According to GGA-PBEsol, AgTaS3 [Pnma] has a lattice constant a of 10.04 Å, a lattice constant b of 3.501 Å, a lattice constant c of 12.26 Å, a density of 5.935 g/cm³, a mean distance to the nearest neighbour of 2.369 Å and a shortest distance between two atoms of 2.281 Å. Experimentally, AgTaS3 (phase not stated) has a density of 6.82 g/cm³ (orthorhombic, layered).
According to GGA-PBE, K4Br3Cl [Pm-3m] has a lattice constant a of 6.612 Å.
At the GGA-PBE level, SiAl2 [P-3m1] shows a lattice constant a of 2.842 Å and a lattice constant c of 6.731 Å.
According to r²SCAN, Au3In [Pmmn] has a lattice constant a of 4.726 Å, a lattice constant b of 6.005 Å and a lattice constant c of 5.195 Å. When it is measured, a = 4.746, b = 5.864, c = 5.168 Å (diffraction, on the paper's own axes).
At the r²SCAN level, Y2PF3 [Cmmm] shows a lattice constant a of 7.935 Å, a lattice constant b of 8.612 Å and a lattice constant c of 4.194 Å.
At the PBE+D3(BJ) level, substitutional Nb on the W site (Nb_W) (site 1 of 2) in WMoS3Se [P3m1] (Nb doping level: 25%) shows a lattice constant a of 3.199 Å, a lattice constant c of 24.44 Å, a mean distance from the doped site to its 6 nearest neighbours of 2.501 Å and a change in volume per atom of 0.766 %.
At the GGA-PBE level, a thin (111)-oriented layer of CaSr3 (approximately 14 Å thick) shows a lattice constant a of 8.352 Å, a mean distance to the nearest neighbour of 4.056 Å and a height between the outermost atoms of 10.08 Å.
At the PBE+D3(BJ) level, TlGaSeTe [R3m] shows a lattice constant a of 4.091 Å, a lattice constant c of 24.77 Å, a density of 6.671 g/cm³, a mean distance to the nearest neighbour of 2.659 Å and a mean spacing of the layers of 8.256 Å.
According to r²SCAN, pyrite-type SiP2 [Pa-3] has a lattice constant a of 5.720 Å. In experiments on it, a = 5.704 Å (cubic pyrite-type, powder X-ray diffraction).
According to GGA-PBEsol, monoclinic ferric phosphate has a lattice constant a of 5.545 Å, a lattice constant b of 7.497 Å, a lattice constant c of 9.321 Å and a β of the conventional cell of 120.2 °. Experimentally, it has a = 5.48 Å (powder, diffraction, on the paper's own axes).
According to PBE+D3(BJ), ZrSnSe4 [P2/m] has a lattice constant a of 5.975 Å, a lattice constant b of 3.773 Å, a lattice constant c of 6.706 Å, a density of 5.780 g/cm³, a mean distance to the nearest neighbour of 2.698 Å and a β of the conventional cell of 92.22 °.
At the PBE+D3(BJ) level, In substituting for Mo (next to 6 Te) in WMoS2Te2 [P3m1] (16.7% In) shows a lattice constant a of 3.306 Å, a lattice constant c of 26.23 Å, a mean distance from the doped site to its 6 nearest neighbours of 2.929 Å and a change in volume per atom of 1.137 %.
According to r²SCAN+D3(BJ), substitutional As on the S site (As_S) (site 2 of 3) in Sn4S3Se4Te [P3m1] (As doping level: 11.1%) has a lattice constant a of 3.814 Å, a lattice constant c of 24.35 Å, a mean distance from the doped site to its 3 nearest neighbours of 2.699 Å and a change in volume per atom of -0.645 %.
According to r²SCAN, Bi substituting for Si (next to 1 Si and 3 Sn) in SnGe7Si4 [P3m1] (1 in 12) has a lattice constant a of 4.020 Å, a lattice constant c of 19.95 Å, a mean distance from the doped site to its 4 nearest neighbours of 2.778 Å and a change in volume per atom of 2.315 %.
At the r²SCAN level, Ta2W2GeSi7 [Cm] shows a lattice constant a of 8.008 Å, a lattice constant b of 4.607 Å and a lattice constant c of 9.191 Å.
At the GGA-PBEsol level, substitutional Ta on the W site (Ta_W) in NbW2CN2 [P-6m2] (biaxially strained by -2.4% in the ordered crystal's own (0001) plane, 1 out of 8) shows a lattice constant a of 2.829 Å, a lattice constant c of 8.618 Å, a mean distance from the doped site to its 6 nearest neighbours of 2.180 Å and a change in volume per atom of 0.007 %.
At the GGA-PBEsol level, Fe2AlB2 [Cmmm] shows a lattice constant a of 2.895 Å, a lattice constant b of 11.00 Å, a lattice constant c of 2.795 Å, a density of 5.983 g/cm³, a mean distance to the nearest neighbour of 1.996 Å and a shortest distance between two atoms of 1.743 Å. In experiments on it, a = 2.925, b = 11.033, c = 2.868 Å (neutron powder diffraction, on the paper's own axes).
According to GGA-PBE, BaSrTi2O6 [P4mm] has a lattice constant a of 3.957 Å and a lattice constant c of 8.176 Å.
According to GGA-PBE, substitutional vanadium on the Sc site in cubic scandium nitride (1 of 16 replaced) has a lattice constant a of 4.482 Å, a mean distance from the doped site to its 6 nearest neighbours of 2.163 Å and a change in volume per atom of -1.891 %.
According to GGA-PBEsol, MnCo6Pt [P4/mmm] has a lattice constant a of 3.525 Å.
According to GGA-PBEsol, Ge6Si5C [P3m1] has a lattice constant a of 3.802 Å and a lattice constant c of 18.91 Å.
According to GGA-PBEsol, L12 Ni3Fe [Pm-3m] has a lattice constant a of 3.488 Å, a density of 9.074 g/cm³, a mean distance to the nearest neighbour of 2.466 Å and a shortest distance between two atoms of 2.466 Å. Experiment gives it a = 3.552 Å (ordered Cu3Au type).
According to GGA-PBE, TaTiB2 [R-3m] has a lattice constant a of 3.232 Å, a lattice constant c of 15.77 Å, a density of 8.745 g/cm³, a mean distance to the nearest neighbour of 2.277 Å and a shortest distance between two atoms of 2.271 Å.
At the GGA-PBEsol level, substitutional Y on the Zr site (Y_Zr) in m-zirconium dioxide (1 of 8 replaced) shows a lattice constant a of 5.220 Å, a lattice constant b of 5.218 Å, a lattice constant c of 5.329 Å, a mean distance from the doped site to its 7 nearest neighbours of 2.265 Å and a change in volume per atom of 2.400 %.